Calculations on trigonal KInMo2O8 [P-3m1] with MS2 yield a theoretical min. direct gap of 4.526 eV.

Calculations on Zr2SnSe6 [P-31m] with HSE06+D3(BJ) yield a theoretical bandgap energy of 0.46 eV.

With DFT (LDA), we obtain for monoclinic Pb3Sb2O8 [C2/m] (+3% (001) biaxial strain) a me* of 0.35 m₀.

Calculations on tetragonal PbMgSeTe [P4mm] with DFT-PBEsol yield an E_form of -0.64 eV per atom.

Calculations on Ti6PtAl2 [P-62m] with PBEsol+DMFT yield a highest long-lived on-site d-electron moment in the paramagnetic (PM) phase of 0.221 μB, a largest instantaneous d-shell moment m_inst of 1.676 μB and a QP mass enhancement of 1.227.

Calculations on trigonal Cs2YScS4 [P-3m1] with DFT (r2SCAN) yield a me* of 0.62 m₀.

Calculations on rhombohedral Sr3Cr2C8 [R-3m] with DFT (r2SCAN) yield a mass density of 4.001 g/cc, a mean nearest-neighbour distance of 1.830 angstrom, an a of 4.843 angstrom, a unit-cell parameter c of 28.38 angstrom and an average C-site bond length (first coordination sphere) of 1.536 angstrom.

With DFT-PBEsol, we obtain for rhombohedral Sc4PtCo2Ga [R-3m] an E_form of -0.64 eV per atom.

Calculations on orthorhombic Ca2CdSb2 [Cmc2_1] with DFT-PBEsol yield an average volume per atom of 28.5 A^3/atom. Experiment gives Ca2CdSb2 (Pnma) a volume of 29.25 Å³/atom (120 K, diffraction).

With PET-OMat-S (machine-learned potential), we obtain for tetragonal Sc2Ni4AlSi3 [P-4m2] an average volume per atom of 14.1 A^3/atom.

Calculations on hexagonal GdAgO2 [P6_3/mmc] with DFT-PBEsol yield an a of 3.564 angstrom, a unit-cell parameter c of 12.24 angstrom, a mass density of 7.327 g/cc and a mean nearest-neighbour distance of 2.095 angstrom.

With HSEsol, we obtain for BaAgSn6 [P4/mmm] a theoretical bandgap energy of 0.00 eV.

With HSE06+BSE, we obtain for M'-LuTaO4 (-1% (100) biaxial strain) (remark: doubtful) a binding energy E_bind of the lowest momentum-direct exciton of 1.035 eV, a photon energy of the first optically allowed exciton resonance of 5.073 eV and an index of refraction at 589 nm (excitons included) of 2.213.

Calculations on trigonal BeSiN2 [P3m1] with DFT-PBEsol yield a total energy with respect to the Pca21 structure of 54.22 meV per atom.

With DFT (r2SCAN), we obtain for K2PdZn2Cl8 [C2/m] (remark: doubtful: it relaxed to a cell whose proportions differ from the given one's by over 8%) a me* of 2.78 m₀.

Calculations on rhombohedral CaZnSSe [R3m] with HSE06@PBE yield a theoretical bandgap energy of 2.57 eV.

Calculations on trigonal In6N2P3As [P3m1] with DFT-PBEsol yield a theoretical bandgap energy of 0.00 eV.

With MACE-MPA-0 (machine-learned potential), we obtain for orthorhombic Pb3SnTe4 [Cmmm] an average volume per atom of 34.8 A^3/atom.

With hybrid DFT (HSE06), we obtain for CaPt2As [I-42d] (on the lattice of BaPt2As) a theoretical bandgap energy of 0.00 eV.

Calculations on orthorhombic Ru5Co [Cmmm] with DFT-PBEsol yield a mass density of 12.17 g/cc, a mean nearest-neighbour distance of 2.611 angstrom, an a of 3.723 angstrom, a b of 11.12 angstrom, a unit-cell parameter c of 3.720 angstrom and an average distance from the Ru site to its 12 nearest neighbors of 2.630 angstrom.

Calculations on trigonal MgTe [P-3m1] with HSE06+D3 yield an average volume per atom of 33.0 A^3/atom. In experiments on MgTe (P63mc), the volume is 33.00 Å³/atom (diffraction).

Calculations on orthorhombic MnFeCd [Pnma] (with the lattice vectors of MnFeGa) with DFT (r2SCAN) yield a magnetic moment of 2.07 μB per atom.

Calculations on orthorhombic Sc4Sb3Se [Cmmm] with PET-OMAD-S (machine-learned potential) yield an average volume per atom of 23.3 A^3/atom.

Calculations on orthorhombic BaLa2O4 [Cmcm] with GW (G0W0 from r2SCAN) yield a theoretical bandgap energy of 3.90 eV.

With rev-vdW-DF2, we obtain for monoclinic MnPtO4 [C2/m] an E_form of -1.15 eV per atom.

With DFT (r2SCAN), we obtain for CoMo2Si2 [C2/m] a mass density of 7.750 g/cc, a mean nearest-neighbour distance of 2.308 angstrom, an a of 9.692 angstrom, a b of 3.518 angstrom, a unit-cell parameter c of 8.915 angstrom and a conventional unit cell angle β of 120.0 °.

With DFT (r2SCAN), we obtain for orthorhombic ordered Sr1.5Ca1.5Zn [Pmma] an average volume per atom of 37.6 A^3/atom.

With WC, we obtain for tetragonal Nb6ON5 [I4/mmm] an electronic density of states near the Fermi level (within about 0.4 eV) of 0.581 states/eV per atom.

Calculations on tetragonal Ir2RhCo4Ni [P4/mmm] with rVV10 (remark: doubtful) yield a compression modulus of 186 GPa.

With hybrid DFT (HSE06), we obtain for trigonal Mn6CN2 [P-31m] (under 10 GPa pressure) a magnetic moment of 2.20 μB per atom.

Calculations on tetragonal Hf2VAl [P4/mmm] with SevenNet-l3i5 (machine-learned potential) (remark: without LO-TO splitting) yield a highest optical phonon frequency at Γ of 245 cm⁻¹.

Calculations on rhombohedral KBa2O6I [R-3] (uniaxial strain ∥ [11-20]: +0.8%) with DFT-PBEsol (remark: doubtful: the cells may differ in a second way, such as a distortion that only some of them made, so their differences needn't come from the stated change) yield a mh* (harmonic average over directions) of 2.017 m₀, a strain energy of -0.116 meV per atom and a uniaxial tensile stress (negative in compression) of 0.257 GPa.